Task: estimate the r2SCAN result for Y<sub>2</sub>FeO<sub>4</sub> in I4/mmm (under an applied pressure of 4 GPa).
Answer: cell volume per atom 12 Å3/atom

Task: estimate the r2SCAN+rVV10 result for Y2Rh5P2 in P4/mmm.
Answer: cell volume per atom 16 Å3/atom

Q: What does PBEsol+U give for CaLaYCu<sub>6</sub> in P6/mmm?
A: The cell volume per atom is 19 Å3/atom.

Q: What does rev-vdW-DF2 give for Sn<sub>3</sub>S<sub>5</sub>Se in P3m1?
A: The cell volume per atom is 22 Å3/atom.

Task: estimate the r2SCAN result for CsCl-type MnPd (remark: not the ground state).
Answer: cell volume per atom 15 Å3/atom
When MnPd (Pm-3m) is measured, the volume is 15.63 Å³/atom (diffraction).

Q: What does PET-OMat-S (machine-learned potential) give for RbRuS2 in C2/c (at 3 GPa)?
A: The cell volume per atom is 25 Å3/atom.

Q: What does PBEsol give for BaCuO<sub>6</sub>I in P-31m?
A: The cell volume per atom is 15 Å3/atom.

Task: estimate the r2SCAN result for Na2Sc2As2O in I4/mmm.
Answer: cell volume per atom 20 Å3/atom